Crystal; Symmetry; Case; Functional; Remark; Result; measured
WMnGaC; #187; -; rev-vdW-DF2; -; "density of states within about 0.2 eV of the Fermi level 0.608 states/eV per atom; spin polarisation near the Fermi level -16.17 %; largest spin moment on one atom 1.447 μB"; -
Bi₂Sb₄SeTe₈; #156; -; PET-OMat-S+D3(BJ) (machine-learned potential); -; energy of formation -0.17 eV per atom; -
ZrTi3S8; R-3m; -; HSE06+D3(BJ); -; calculated band gap 0.56 eV; -
Au₃CuS₂; #141; -; HLE17; -; calculated band gap 1.08 eV; -
BeHg₃S₄; #121; -; DFT (PBEsol); -; bulk modulus 68 GPa; -
Mn4N; Pm-3m; +3% biaxial strain in the (110) plane; DFT (PBEsol); doubtful; volume 10.5 Å³ per atom; unstrained Mn4N (Pm-3m): volume 11.57 Å³/atom (diffraction)
Mn₂V₂Se₃S₃; #6; -; HSE06 hybrid DFT; -; calculated band gap 0.00 eV; -
ZnGa₂S₄; #227; -; r2SCAN meta-GGA; -; volume 18.6 Å³ per atom; -
TaNb₂Co₈Al; #160; uniaxial [0001] strain of +1%; DFT-LDA; -; "density of states within about 0.4 eV of the Fermi level 1.336 states/eV per atom; largest spin moment on one atom 0.000 μB"; -
B2 ScRh; Pm-3m; -; HISS; -; calculated band gap 0.00 eV; band gap 0 eV (CsCl type, a metal, no gap)
Cu₂HgPbS₃Se; #9; -; DFT (PBEsol); -; volume 22.4 Å³ per atom; -
ZnSiS; #156; -; DFT-LDA; -; "density of states within about 0.2 eV of the Fermi level 0.302 states/eV per atom; mean Fermi velocity 8.725 10⁵ m/s"; -
Sr2Pt6Si; C2/m; -1.5% uniaxial strain along [100]; DFT (PBEsol); -; "density of states within about 0.2 eV of the Fermi level 0.340 states/eV per atom; energy relative to the unstrained cell 2.302 meV/atom; uniaxial stress, positive in tension -2.627 GPa"; -
Y₂S₃; #11; using the Bi₂S₃ cell parameters; DFT (PBEsol); -; elastic Debye temperature 257.6 K; -
HfMn2Ga5; I4/mmm; spins ferromagnetic; BEEF-vdW; -; "density of states within about 0.4 eV of the Fermi level 0.431 states/eV per atom; spin polarisation near the Fermi level -8.96 %; largest spin moment on one atom 2.669 μB"; -
Fe₅Al₃; #229; +2% isotropic strain within the (001) plane; DFT-LDA; -; "energy relative to the unstrained cell 8.929 meV/atom; mean in-plane stress, positive in tension 6.410 GPa"; -
W₂B₃; #44; -; r2SCAN meta-GGA; -; density of states within about 0.2 eV of the Fermi level 0.250 states/eV per atom; -
K₂NaYCl₆; #148; -; HSE06 hybrid DFT; -; volume 29.7 Å³ per atom; -
KAu2PSe4; I222; -; rSCAN; -; hole mass (harmonic mean over directions) 0.559 m_e; -
In3GaS4; Cm; +2% biaxial strain in the (100) plane, other dimensions held; rSCAN; -; calculated band gap 0.91 eV; -
AgBC4N4; P-43m; +1.6% uniaxial strain along [001]; MACE-MPA-0 (machine-learned potential); -; "energy relative to the unstrained cell 0.120 meV/atom; uniaxial stress, positive in tension 0.109 GPa"; -
CuAgGa₂S₃Te; #8; -; MACE-MPA-0+D3(BJ) (machine-learned potential); -; volume 21.6 Å³ per atom; -
Pd₅Cu₃; #123; -; r2SCAN+D3(BJ)-ATM; -; energy of formation -0.08 eV per atom; -
AlB₄P₃As₂; #160; -; DFT-LDA; doubtful: it includes the strain energy of another functional's geometry; energy of formation -0.17 eV per atom; -